r2SCAN meta-GGA predicts that V$_{2}$RbF$_{7}$ [Cmmm] has a highest spin moment of any atom of 1.870 Bohr magnetons.

DFT (PBEsol) predicts that NiNaKF$_{4}$ [I4mm] (uniaxial strain ε = +1% along [110]) has a highest spin moment of any atom of 1.706 Bohr magnetons, an energy relative to the unstrained structure of 0.174 meV per atom and an applied uniaxial stress (σ > 0 for tension) of 0.569 GPa.

HSE06 hybrid DFT gives tetragonal rutile VO$_{2}$ a highest spin moment of any atom of 1.023 Bohr magnetons.

r2SCAN meta-GGA predicts that MgCoO2 [R-3m] (at 4 GPa) has a highest spin moment of any atom of 2.564 Bohr magnetons.

HSE06 hybrid DFT gives Zn$_{3}$CuO$_{4}$ [C2/m] a highest spin moment of any atom of 0.734 Bohr magnetons.

RPBE gives AlMn [Pm-3m] (remark: not the ground state) a highest spin moment of any atom of 2.616 Bohr magnetons. When AlMn (τ, P4/mmm) is measured, the ordered moment is 1.94 μB (for Mn).

DFT (PBEsol) gives MnI2 [C2/m] a highest spin moment of any atom of 4.351 Bohr magnetons. Measurements on MnI2 (hexagonal, P-3m1) find an ordered moment of 4.6 μB (for Mn, neutron diffraction).

rSCAN gives 2H-MnBaO$_{3}$ [P6$_{3}$/mmc] (remark: not the ground state) a highest spin moment of any atom of 2.795 Bohr magnetons. In experiments on MnBaO3 (P63/mmc), the ordered moment is 1.31 μB (for Mn, 1.7 K, neutron powder diffraction).

r2SCAN meta-GGA predicts that Fe$_{7}$ScO$_{12}$ [Cm] has a highest spin moment of any atom of 4.050 Bohr magnetons.

PBE+U gives MnAuCs$_{2}$F$_{6}$ [Fm-3m] a highest spin moment of any atom of 4.350 Bohr magnetons.

r2SCAN meta-GGA predicts that VCuCa$_{2}$F$_{10}$ [P-1] has a highest spin moment of any atom of 0.970 Bohr magnetons.

r2SCAN meta-GGA predicts that CrKCs$_{2}$F$_{7}$ [P4/mbm] has a highest spin moment of any atom of 1.950 Bohr magnetons.

r2SCAN meta-GGA gives rhodochrosite (MnCO3) [R-3c, rhombohedral] a highest spin moment of any atom of 4.563 Bohr magnetons. In experiments on MnCO3 (R-3c), the ordered moment is 5 μB (calcite, for Mn).

DFT (PBE) predicts that Ni$_{2}$Nb$_{3}$TaC [Fd-3m] has a highest spin moment of any atom of 0.000 Bohr magnetons.

DFT (PBEsol) predicts that MnZrO3 [R-3] (+1.6% uniaxial strain along [1-100]) has a highest spin moment of any atom of 4.382 Bohr magnetons, an energy relative to the unstrained structure of 1.416 meV per atom and an applied uniaxial stress (σ > 0 for tension) of 2.488 GPa.

HSEsol gives La2MnAlO6 [P4/mmm] a highest spin moment of any atom of 3.354 Bohr magnetons.